DFT results

[PBE] KAg3Se2 in C2/m: a = 16.70 Å, b = 4.423 Å, lattice parameter c = 8.948 Å, ρ_calc = 5.788 g/cc, mean NN distance = 2.770 Å, conventional unit-cell parameter β = 115.3 deg [observed: a = 16.61, b = 4.384, c = 8.759 Å (crystal structure determination, on the paper's own axes)]
[GFN1-xTB (tight binding)] WSSe in P3m1, substitutional As on the Se site (As_Se) (site 2 of 4), 8.33% As-doped: calculated largest eigenvalue gap in the neighborhood of the Fermi level = 0.820 eV, calculated E_gap (HOMO-LUMO) = 0.000 eV [observed: WSSe (P3m1): optical gap = 1.89 eV (film, 1 layer, 4 K, reflectance contrast and photoluminescence)]
[rev-vdW-DF2] W2STe3 in P3m1: a = 3.438 Å, lattice parameter c = 13.67 Å
[PBE] CdPbSSe in R3m, (11-20) surface, 4.1 Å film: specific surface energy = 0.23 J/m²
[PBE+rVV10L] corundum-type In2O3 in R-3c, (0001) surface, 4.9 Å film: ionization potential = 5.65 eV [observed: In2O3 (Ia-3): ionisation energy = 8.15 eV]
[PBEsol] ordered Ta₀.₅Nb₀.₅N in P6̄m2: density of states within about 0.2 eV of the Fermi energy = 0.189 states/eV per atom, ⟨v_F⟩ = 4.584 10⁵ m/s, modulus of rigidity (Hill average) = 218.7 GPa, aggregate Young's modulus Y (VRH) = 543.9 GPa, elastic stiffness coefficient c11 = 646.4 GPa, elastic stiffness coefficient c12 = 234.4 GPa
[PBEsol] trigonal Te in P3₁21, substitutional Sb (Sb_Te), 5.56% Sb-doped (remark: doubtful): lattice parameter c = 5.791 Å, mean dopant-site bond length (CN = 2) = 2.919 Å
[PBEsol] In₅GaAsP₂Sb₃ in Pm: ρ_calc = 5.408 g/cc, mean NN distance = 2.606 Å, a = 7.574 Å, b = 4.342 Å, lattice parameter c = 10.70 Å, conventional unit-cell parameter β = 90.08 deg
[revPBE] ordered Hf₀.₅Ti₀.₅Si₂ in Amm2, substitutional Ga on the Si site (Ga_Si) (site 3 of 4), 5% Ga-doped: density of states within about 0.4 eV of the Fermi energy = 0.260 states/eV per atom
[PBE] Au₂Ni₃Sn₂ in C2/m, (001) face, 10.0-Å-thick slab: density of states within about 0.2 eV of the Fermi energy = 0.742 states/eV per atom
[HSE06@PBE] In₂Ga₂AlAs₅ in Cm: calculated min. direct gap = 1.202 eV
[r²SCAN] Sb₂Te₃ in Immm, (100) face, 6.5-Å-thick slab (remark: doubtful): density of states within about 0.2 eV of the Fermi energy = 0.385 states/eV per atom
[PET-OMAD-S+D3(BJ) (machine-learned potential)] Ba₂Sn in Pnma (remark: doubtful: it relaxed to a cell whose proportions differ from the given one's by over 8%): volume per atom = 38.2 Å^3/atom
[PET-OMat-S (machine-learned potential)] ordered W₀.₂₅Mo₀.₇₅S₂ in P6̄m2, neutral W interstitial (Wᵢ), relative to the pure elements, supercell of 48 atoms (remark: doubtful: it includes the strain energy of another functional's geometry): formation energy E_f = 4.83 eV
[PBE] beta-Ga₂O₃, (001) face, 22.9-Å-thick slab: electron affinity = 5.82 eV [observed: Ga2O3 (C2/m): electron affinity = 4 eV (approximate)]
[PBEsol] zinc blende TiC in F4̄3m, (110) face, 8.4-Å-thick slab (remark: doubtful: it includes the strain energy of another functional's geometry): specific surface energy = 2.05 J/m² [observed: TiC (Fm-3m): mean surface energy = 1.19 J/m² (polycrystal)]
[PBE] TiMo in Cmmm, (100) face, 7.9-Å-thick slab: specific surface energy = 2.41 J/m²
[LDA] HfN in P6₃/mmc (remark: doubtful: it includes the strain energy of another functional's geometry): enthalpy of formation = -2.18 eV atom⁻¹ [observed: HfN (cubic, Fm-3m): formation enthalpy = -88.24 kcal/mol]
[PBE+D3(BJ)] ordered InSe₀.₅S₀.₅ in R3m, atomically thin sheet, 1L: average electron effective mass = 0.22 m_0
[r²SCAN] hP12-WB2 in P63/mmc, C substituting for B (site 2 of 3), 1 in 32: density of states within about 0.4 eV of the Fermi energy = 0.287 states/eV per atom
[PBEsol] PbCd₂Sn₂S₅ in I4/mmm: enthalpy of formation = -0.53 eV atom⁻¹
[revPBE] Ta₃MoS₈, atomically thin sheet: vacuum work function = 5.85 eV
[AM05] VNbCN in P3m1, (112̄0) face, 8.7-Å-thick slab (remark: doubtful: it includes the strain energy of another functional's geometry): specific surface energy = 2.88 J/m²
[MACE-MPA-0 (machine-learned potential)] NiPtGeSi in Pmn21, (100) surface, 5.3 Å film: specific surface energy = 1.37 J/m²